GGA-PBE gives Mg2CdZnO4 (space group Pm) (+0.8% biaxial strain in the (001) plane) a mean electron effective mass of 0.24 electron masses. WC predicts that FeMnO3 (space group R3c) (remark: not the ground state) has a largest spin moment on one atom of 3.335 μB. GGA-PBE gives Co6TaW (space group P-6m2) a volume of 12 Å³ per atom. PET-OMAD-S (machine-learned potential) predicts that Ga4N3P (space group P-43m) ((111) biaxial strain, ε = -2%) has an energy relative to the unstrained cell of 10.79 meV/atom and a mean in-plane stress, positive in tension of -6.682 GPa. r2SCAN+D3(BJ) gives In2Ga6Se5S3 (space group P3m1) (-2.25% biaxial strain in the (0001) plane, other dimensions held) a mean distance to the nearest neighbour of 2.434 Å, a shortest distance from Ga to its first shell of neighbours of 2.350 Å and a longest distance from Ga to its first shell of neighbours of 2.602 Å. PET-OMat-S (machine-learned potential) gives TiMoCoAl (space group F-43m) a shear modulus (Hill average) of 35.42 GPa, a Young's modulus (Hill average) of 98.71 GPa, an elastic constant C11 of 182.0 GPa, an elastic constant C12 of 140.8 GPa, an elastic constant C44 of 50.84 GPa and a Poisson's ratio (Hill average) of 0.394. r²SCAN gives Ag3Ni2Sr (space group P6/mmm) (+1% biaxial strain in (0001), no Poisson relaxation) (remark: doubtful) a density of states within about 0.2 eV of the Fermi level of 0.520 states/eV per atom. GGA-PBE predicts that L12 Fe3Pd (ferromagnetic order) has a formation energy of 0.1 eV per atom. GGA-PBEsol gives gray tin (Sn) a volume of 35 Å³ per atom. As measured, it has a volume of 34.19 Å³/atom (diffraction). r²SCAN gives BrNTi2 (space group P-6m2) ((0001) biaxial strain, ε = +2%) a density of states within about 0.2 eV of the Fermi level of 0.491 states/eV per atom and a mean Fermi velocity of 3.093 10⁵ m/s. LAK gives BaO2 (space group Pnma) (remark: doubtful) a mean electron effective mass of 1.67 electron masses. PET-MAD-S 1.6 (machine-learned potential) predicts that SrTaNb2C6 (space group Cm) (-1.2% biaxial strain in the (010) plane) has an energy relative to the unstrained cell of 2.749 meV/atom and a mean in-plane stress, positive in tension of -3.039 GPa. GGA-PBEsol predicts that Al6Au4Rb (space group P-6m2) (at the lattice parameters of RbAu4In6) has a density of states within about 0.4 eV of the Fermi level of 0.349 states/eV per atom. rSCAN predicts that an isolated sheet of MoReSe4 (at the lattice parameters of MoReS4) has a density of states within about 0.2 eV of the Fermi level of 0.353 states/eV per atom. HSE06+D3(BJ) predicts that Cd2HfSnO6 (space group R3) has a calculated band gap of 3.4 eV. GGA-PBE predicts that Cd4S3Se (space group Amm2) has a longest distance from Cd to its first shell of neighbours of 2.660 Å. GGA-PBEsol gives Ga2InN3 (space group Cm) ((001) biaxial strain, ε = -1%) a volume of 13 Å³ per atom. GGA-PBE predicts that Au3Zn (space group Pm-3m) has a density of states within about 0.2 eV of the Fermi level of 0.325 states/eV per atom, a mean Fermi velocity of 9.959 10⁵ m/s, a shear modulus (Hill average) of 17.78 GPa, a Young's modulus (Hill average) of 51.01 GPa, an elastic constant C11 of 144.5 GPa and an elastic constant C12 of 122.4 GPa. GGA-PBEsol gives trigonal Te (space group P3121) (remark: doubtful) an elastic constant C44 of 58.29 GPa, a Poisson's ratio (Hill average) of 0.256, a longitudinal speed of sound in a polycrystal of 3.663 km/s, a transverse speed of sound in a polycrystal of 2.099 km/s and an elastic Debye temperature of 217.5 K. Experimentally, Te (P3121) has a C44 of 31.4 GPa (trigonal, single crystal), a Poisson's ratio of 0.33 (hexagonal), a longitudinal speed of sound of 2610 m/s, a transverse speed of sound of 1.41 km/s (polycrystal, 98% dense, ultrasonic pulse-echo) and a Debye temperature of 153 K (low temperature limit). PET-OMat-S (machine-learned potential) gives LuPt5 (space group P6/mmm) an elastic constant C44 of 68.01 GPa, a Poisson's ratio (Hill average) of 0.333, a longitudinal speed of sound in a polycrystal of 3.992 km/s, a transverse speed of sound in a polycrystal of 1.996 km/s and an elastic Debye temperature of 253.6 K. GGA-PBE gives MnNbS4 (space group Amm2) (+2.4% biaxial strain in the (100) plane) (remark: doubtful) a density of states within about 0.4 eV of the Fermi level of 0.439 states/eV per atom. GGA-PBEsol gives BaMn2Sb2 (space group I4/mmm) (remark: not the ground state) a net magnetic moment of 1.4 μB per atom. PET-OMAD-S (machine-learned potential) gives TiW (space group Pm-3m) (-0.5% biaxial strain in the (001) plane) (remark: without LO-TO splitting) a highest zone-center phonon frequency of 267 cm⁻¹. GW (G₀W₀@PBEsol) predicts that wurtzite AlN (space group P63mc) has a calculated smallest direct gap of 5.607 eV. As measured, it has a band gap of 6.2 eV (2H, 300 K). rigid-ion Morse (force field) predicts that MgO7Zn6 (space group C2/m) ([010] axis strained uniaxially by +2.4%) has an energy relative to the unstrained cell of 4.406 meV/atom and a uniaxial stress, positive in tension of 6.335 GPa. rigid-ion Morse (force field) gives GeMg2O6Si (space group R3) (+2% biaxial strain in (0001), no Poisson relaxation) an energy relative to the unstrained cell of 12.23 meV/atom and a mean in-plane stress, positive in tension of 9.724 GPa. r²SCAN predicts that NbAl5 (space group P6322) (remark: doubtful: it includes the strain energy of another functional's geometry) has a formation energy of -0.2 eV per atom. r2SCAN+D3(BJ) gives S3Sb2 (space group R-3m) a volume of 24 Å³ per atom. Measurements on S3Sb2 (Pnma) find a volume of 24.37 Å³/atom (diffraction). GGA-PBEsol gives Ge2PbSi (space group P-4m2) ([110] axis strained uniaxially by -0.5%) a mean transverse strain of 0.158 %. CHGNet 0.3.0 (machine-learned potential) predicts that calcite-type BInO3 has a volume of 11 Å³ per atom. When BInO3 (R-3c) is measured, the volume is 10.36 Å³/atom (296 K, diffraction). SevenNet-0 (machine-learned potential) predicts that MgS4Zn3 (space group Pm-3m) has a formation energy of -0.7 eV per atom. GGA-PBE gives Al2GaN3 (space group Cmc21) a density of 4.168 g/cm³, a mean distance to the nearest neighbour of 1.911 Å, a lattice constant a of 9.470 Å, a lattice constant b of 5.465 Å, a lattice constant c of 5.102 Å and a mean distance from the Ga site to its 4 nearest neighbours of 1.974 Å.